MgSiO3 (space group C2/m) by PBEsol (remark: doubtful) -> mh* (harmonic average over directions) 7.928 m_0
Sb4S3Se3 (space group P2/m) by PBE+D3(BJ) -> volume per atom 25.5 Å^3/atom
Co4SnP (space group P-6m2) by PBE -> net magnetic moment μ 0.24 μ_B/atom
Ag4In2SnSb (space group Pmm2), at 6 gigapascals by PBE+D3 -> volume per atom 20.3 Å^3/atom
NiAgCu2 (space group R3m) by PBEsol -> computed electronic band gap 0.00 eV
SrAl2PbO6 (space group P4/mmm) by SevenNet-l3i5 (machine-learned potential) -> GH 56.77 GPa, Hill Young's modulus EH 152.4 GPa, second-order elastic constant C11 217.3 GPa, second-order elastic constant C12 140.0 GPa, second-order elastic constant C13 124.3 GPa, second-order elastic constant C33 234.4 GPa
Al2TaNbO8 (space group Pnc2), (100) biaxial strain, ε = +1.5% by PBEsol -> volume per atom 10.2 Å^3/atom
MoSi2-type OsAl2, (001) biaxial strain, ε = -1.6% by PBE (remark: without LO-TO splitting) -> highest phonon wavenumber at q = 0 (without LO–TO splitting) 457 cm⁻¹
TaNbP2 (space group Pmm2) by PBEsol -> B0 208 GPa
wurtzite aluminum arsenide, uniaxially strained by -0.75% along [1-100] by LDA (remark: without LO-TO splitting) -> highest phonon wavenumber at q = 0 (without LO–TO splitting) 365 cm⁻¹; vs experiment: unstrained AlAs (zinc blende, F-43m): highest zone-centre phonon = 363 cm⁻¹ (Raman)
TiInN2 (space group P4/mmm) by r2SCAN -> B0 222 GPa
RuAgCuIn (space group Pmmm) by vdW-DF-cx -> average DOS within approximately ±0.2 eV of the Fermi level 0.771 states/eV per atom, Fermi-surface average of vF 3.254 10⁵ m/s
Pb2HfRuO6 (space group I4/m), biaxially strained by +2.4% in the (110) plane, cell otherwise fixed by PBEsol (remark: doubtful) -> ΔE vs. the undeformed cell 19.07 meV per atom
W7Mo (space group P-4m2), uniaxially strained by -1.5% along [110] by GFN1-xTB (tight binding) -> volume per atom 17.8 Å^3/atom
thallium gallium diselenide (TlGaSe2), 2D slab by PBE (remark: doubtful) -> CBM depth below vacuum 4.61 eV
W2Mo5 (space group C2/m), uniaxially strained by -0.5% along [001] by optB88-vdW -> average DOS within approximately ±0.2 eV of the Fermi level 0.579 states/eV per atom